With DFT-PBEsol, we obtain for T2-MgAl2C2 (P = 4 GPa) a volume per atom of 11.1 Å^3/atom. Measurements on MgAl2C2 (P-3m1) at ambient pressure find a volume of 11.49 Å³/atom (298 K, diffraction). Calculations on tetragonal In2GaP3 in I-4m2, no. 119 with PET-OMAD-S (machine-learned potential) yield a volume per atom of 23.6 Å^3/atom. With DFT-PBE, we obtain for Rb2SiF6 in Fm-3m a volume per atom of 17.8 Å^3/atom. With MACE-MPA-0 (machine-learned potential), we obtain for bcc tantalum (P = 4.5 GPa) a volume per atom of 17.9 Å^3/atom. Measurements on Ta (Im-3m) at ambient pressure find a volume of 18.01 Å³/atom (diffraction). With DFT-PBEsol, we obtain for orthorhombic NbRe in Cmme, no. 67 a volume per atom of 15.9 Å^3/atom. Calculations on cubic SrIr2 in Fd-3m, no. 227 with PET-MAD-S 1.6 (machine-learned potential) yield a volume per atom of 19.1 Å^3/atom. With PET-OMAD-S (machine-learned potential), we obtain for beta-sodium azide (P = 7.5 GPa) a volume per atom of 11.9 Å^3/atom. With PET-MAD-S 1.6 (machine-learned potential), we obtain for rock-salt cadmium oxide a volume per atom of 13.0 Å^3/atom. In the lab, CdO (Fm-3m) shows a volume of 12.95 Å³/atom (diffraction). Calculations on CsCl-type ScAg ([001] axis strained uniaxially by +2%) with DFT-r2SCAN yield a volume per atom of 20.0 Å^3/atom. In the lab, unstrained ScAg (Pm-3m) shows a volume of 19.86 Å³/atom (diffraction). With DFT-PBE, we obtain for macedonite (lead titanate) (remark: doubtful: it relaxed to a cell whose proportions differ from the given one's by over 8%) a volume per atom of 14.1 Å^3/atom. In the lab, it shows a volume of 12.62 Å³/atom (298 K, diffraction). With DFT-r2SCAN, we obtain for hcp rhenium in P63/mmc, no. 194 ((10-10) plane strained biaxially by +1.5%) a volume per atom of 15.0 Å^3/atom. When unstrained Re (P63/mmc) is measured, the volume is 14.71 Å³/atom (diffraction). Calculations on silver (Ag) (P = 3 GPa) with EAM (force field) yield a volume per atom of 16.6 Å^3/atom. Experimentally, Ag (Fm-3m) at ambient pressure has a volume of 17.05 Å³/atom (293 K, diffraction). Calculations on orthorhombic Si2GeSn in Fmm2, no. 42 ([010] axis strained uniaxially by -1%) with GFN1-xTB (tight binding) yield a volume per atom of 25.9 Å^3/atom. Calculations on KO3Cl phase II with SevenNet-0 (machine-learned potential) (remark: doubtful: it relaxed to a cell whose proportions differ from the given one's by over 8%) yield a volume per atom of 17.9 Å^3/atom. As measured, KO3Cl (P21/m) has a volume of 17.05 Å³/atom (diffraction). With DFT-PBEsol, we obtain for B2 CuPd in Pm-3m a volume per atom of 13.0 Å^3/atom. When it is measured, the volume is 13.34 Å³/atom (diffraction). With DFT (LDA), we obtain for cubic Ba2RuTaO6 in Fm-3m, no. 225 a volume per atom of 12.8 Å^3/atom.